GGA-PBE gives tetragonal nickel monoaluminide (No. 123) (on the lattice of TiAl) a calculated Eg of 0.00 eV. Experiment gives unstrained NiAl (CsCl structure, Pm-3m) a band gap of 0 eV (metallic, no gap).

non-SCC DFTB+LJ (tight binding) predicts that a 2D form of molybdenum disulfide (+4.5% biaxial strain in its plane) has a lowest optical-branch frequency at the BZ center (negative for an imaginary mode) of 473.0 cm-1.

GGA-PBEsol gives NbVO5 (Cm) (+1.6% biaxial strain in the (001) plane) a calculated Eg of 1.55 eV.

r²SCAN predicts that 2H-silicon carbide has a static εr of 10.0. Experimentally, SiC (6H, P63mc) has a static permittivity of 9.66.

r2SCAN+rVV10 gives trigonal iridium ditelluride a density of electronic states g(E) within roughly 0.2 eV on either side of the Fermi level of 0.561 states/eV per atom and a Fermi velocity averaged over the Fermi surface of 5.949 10⁵ m/s.

GGA-PBE gives α-aluminum sulfide (+2% biaxial strain in the (0001) plane) a static εr of 8.3.

PET-OMat-S (machine-learned potential) predicts that orthorhombic Ag5In3Sb4 (No. 25) (+5.4% shear strain between [001] and [010]) has a strain energy of 3.009 meV atom⁻¹ and a shear stress of 0.675 GPa.

GGA-PBEsol gives tetragonal BaMnPb2 (No. 139) (remark: not the ground state) a density of electronic states g(E) within roughly 0.2 eV on either side of the Fermi level of 0.804 states/eV per atom, a spin polarization around the Fermi energy of 1.50 % and a max. atomic spin moment ms of 3.991 μB.

GGA-PBEsol predicts that TaCr2 (P63/mmc) has a density of electronic states g(E) within roughly 0.4 eV on either side of the Fermi level of 1.005 states/eV per atom.

GGA-PBE predicts that tetragonal VMoCo2Si2 (No. 115) (at 6 GPa) has a ΔV/V of -2.802 %.

HSE03 gives trigonal lanthanum lutetium oxide (No. 156) (+2% biaxial strain in the (0001) plane) a calculated Eg^dir of 5.005 eV. When LaLuO3 (Pnma) is measured, the optical gap is 5.6 eV (at an unstated temperature, on a single crystal).

GW (G0W0@PBE) gives 2H-aluminum phosphide (+3% uniaxial strain along [11-20]) a calculated Eg^dir of 3.005 eV. Experiment gives unstrained AlP (F-43m) a smallest direct gap of 3.6 eV (298 K).

PBE+D3(BJ) gives Mo3SnS8 (Imm2) (+2.25% biaxial strain in the (010) plane) a maximum first-shell bond length around sulfur of 2.613 Å and a strain along the (010) plane normal of -1.083 %.

LDA gives tetragonal NaAlSi (No. 129) a cell volume per atom of 19.9 Å³ per atom. Measurements on it find a volume of 21.03 Å³/atom (diffraction).

GW (G0W0@PBE) predicts that orthorhombic ordered Ge0.5Si0.5O2 (No. 65) (+2% biaxial strain in the (100) plane) has a calculated Eg of 4.84 eV.

SevenNet-0 (machine-learned potential) predicts that ZrWN2 (P-6m2) has a cell volume per atom of 10.9 Å³ per atom.

PET-MAD-S 1.6 (machine-learned potential) predicts that delta-AuSn (-3% biaxial strain in the (11-20) plane) has a lowest optical-branch frequency at the BZ center (negative for an imaginary mode) of 43.51 cm-1.

GGA-PBE predicts that hexagonal Nb2VCo6Ni3 (No. 186) has a magnetization M of 0.64 Bohr magnetons per atom.

rSCAN gives triclinic SnGeS3Se (No. 1) (-1.5% biaxial strain in the (001) plane) an electron band mass of 0.36 mₑ.

GGA-PBE gives cubic SiIn (No. 216) a calculated density of 4.179 g cm⁻³, a mean nearest-neighbour (NN) spacing of 2.642 Å, a unit cell dimension a of 6.101 Å and a minimum distance from In to any other atom of 2.642 Å.

GGA-PBE gives rhombohedral Cr2AlSbSe6 (No. 146) a max. atomic spin moment ms of 3.330 μB.

SevenNet-l3i5+D3(BJ) (machine-learned potential) predicts that orthorhombic ordered Ta0.5Nb0.5N (No. 44) has a compression modulus of 293 GPa.

rigid-ion Morse (force field) gives LiNbO3-type magnesium metasilicate a compression modulus of 208 GPa. Experimentally, MgSiO3 (akimotoite) has a bulk modulus of 212 GPa (adiabatic).

SevenNet-0 (machine-learned potential) gives monoclinic ordered Ge0.5Sn0.5O2 (No. 5) a ΔEf of -1.49 eV atom⁻¹.